First-principles data

InGa4AlSb6 (No. 146) was studied in r2SCAN+D4, where its calculated band-gap energy equals 0.3 eV.
Fe2Co4InSi (No. 166) (+1% (0001) biaxial strain) was studied in GGA-PBE, where its relative change in the (0001) interplanar spacing equals -0.792 %.
Within PBE+D3, BiSbTe3 (No. 160) is found to have a volume per atom of 34 A^3/atom.
GeSiO4 (P21) was studied in GGA-PBE (remark: doubtful), where its avg. NN distance rNN equals 1.673 Å.
Fe6CoNi (No. 38) was studied in vdW-DF, where its net magnetic moment μ equals 2.2 μB per atom.
MnFe4Pt2Ni3 (No. 6) was studied in r²SCAN, where its calculated band-gap energy equals 0.0 eV.
Cs2In2Br3F3 (R3m) (+3.6% biaxial strain in the (0001) plane) was studied in PBE0, where its calculated lowest direct bandgap equals 4.593 eV.
Within SevenNet-l3i5 (machine-learned potential), LiYHfZrO6 (No. 82) is found to have a volume per atom of 13 A^3/atom.
NbSF2 (No. 123) (-3% (001) biaxial strain) was studied in GGA-PBEsol, where its N(E) within ~0.2 eV of EF equals 0.401 states/eV per atom, its mean Fermi speed equals 5.577 10⁵ m/s, its total energy per atom referenced to zero strain equals 34.32 meV/atom and its average in-plane normal stress (+ tensile, − compressive) equals -9.996 GPa.
beta-quartz SiO2 (strained +2.4% in shear between [0001] and [11-20]) was studied in GGA-PBEsol, where its effective mass of electrons equals 0.52 m₀. In experiments on SiO2 (amorphous), the electron mass is 0.5 m_e (film, tunnelling effective mass, thermally grown thin oxide, Fowler-Nordheim tunnelling).
Within GGA-PBE, HfWO4 (No. 14) (under uniaxial strain of +1% in the [010] direction, other dimensions fixed) is found to have a N(E) within ~0.4 eV of EF of 0.600 states/eV per atom, a total energy per atom referenced to zero strain of 1.077 meV/atom and a σ_uniaxial (tensile > 0) of 2.919 GPa.
Within r²SCAN, ScNbSi (No. 69) (strained +0.75% in shear between [001] and [010]) is found to have a calculated band-gap energy of 0.0 eV.
Within r2SCAN+rVV10, CdZrO2Br2 (P4mm) (at 2 GPa) is found to have an effective mass of electrons of 0.39 m₀.
Within GGA-PBE, Hf2NbTi2C5 (No. 160) (-1.5% (0001) biaxial strain) is found to have a relative change in the (0001) interplanar spacing of 0.833 %.
W5MoN6 (No. 25) was studied in PET-OMAD-S (machine-learned potential), where its Voigt–Reuss–Hill shear modulus equals 115.8 GPa and its aggregate Young's modulus Y (VRH) equals 313.2 GPa.
Within GGA-PBE, theta-Al2O3 (No. 12) (-2% [001] uniaxial strain) is found to have a hole effective mass (harmonic mean over directions) of 4.000 m₀, a total energy per atom referenced to zero strain of 3.393 meV/atom and a σ_uniaxial (tensile > 0) of -5.590 GPa.
Within SevenNet-l3i5 (machine-learned potential), Zn3PbSn2P6 (No. 115) is found to have an E_form of -0.1 eV per atom.
Mo2Al3 (No. 139) was studied in GGA-PBE, where its volume per atom equals 16 A^3/atom.
Within rSCAN, NbMoCSi (No. 156) is found to have a N(E) within ~0.2 eV of EF of 0.687 states/eV per atom and a mean Fermi speed of 2.701 10⁵ m/s.
Cd2VAsO7 (No. 12) (strained +5.4% in shear between [100] and [010]) was studied in GGA-PBE (remark: doubtful: the k-points may have missed a band edge, or a crossing of bands), where its calculated band-gap energy equals 2.7 eV.
Mg2CdZn3Te6 (P3m1) was studied in MACE-MPA-0 (machine-learned potential), where its E_form equals -0.6 eV per atom.
Within GGA-PBEsol, TiIrSi2 (No. 47) is found to have a softest optical mode frequency at q = 0 (negative if unstable) of 64.82 cm⁻¹.
Ga5AlN6 (No. 156) (-3.6% (10-10) biaxial strain) was studied in r²SCAN, where its volume per atom equals 11 A^3/atom.
Within PBE+D3, CsCu2Br3 (No. 63) (-3.6% (001) biaxial strain) (remark: doubtful: it relaxed to a cell whose proportions differ from the given one's by over 8%) is found to have a volume per atom of 29 A^3/atom. When unstrained CsCu2Br3 (Cmcm) is measured, the volume is 29.52 Å³/atom (diffraction).